First-principles data

| crystal | space group | system | method | result | lab value |
|---|---|---|---|---|---|
| HInPt<sub>3</sub> | Pm-3m | - | r2SCAN, from the Fermi surface | mean plasma frequency 1.68 eV | - |
| AuI | P4<sub>2</sub>/ncm | - | r2SCAN+D4 | hole mass in the heaviest direction 3.98 mₑ; density-of-states mass of the holes 1.22 mₑ; holes' distance to the next band at their edge 0.00 eV; holes' least distance to the next band, among the states near their edge 0.00 eV | - |
| As<sub>2</sub>IrNaRh | I-4m2 | element: Na | PET-MAD, harmonic, on a structure that the potential relaxed and DFT didn't | lowest optical phonon at Γ (negative if imaginary) by a learned potential 96 cm⁻¹; highest phonon at Γ without the LO shift by a learned potential 249 cm⁻¹; lowest phonon among the waves that double the cell (negative if imaginary) by a learned potential 5 cm⁻¹; most imaginary phonon (negative, or 0 if there is none) by a learned potential 0 cm⁻¹; top of the phonon spectrum by a learned potential 261 cm⁻¹; mean phonon frequency by a learned potential 151 cm⁻¹ | - |
| RbNa2AuO2 | Pnnm | - | r2SCAN | volume 18.8 Å³ per atom | volume 18.90 Å³/atom (diffraction) |
| FO<sub>2</sub>Ta | P-4m2 | - | HSE06 | theoretical band gap 3.65 eV | FO2Ta (Pm-3m): optical gap 4.1 eV (powder, diffuse reflectance) |
| RbAlS2 | C2/c | - | HSE06 | volume 29.3 Å³ per atom | - |
| ScTi4C2N3 | R-3m | - | r2SCAN | theoretical band gap 0.00 eV | - |
| wolframite InTaO4 | P2/c | - | r2SCAN | static dielectric constant 17.0 | - |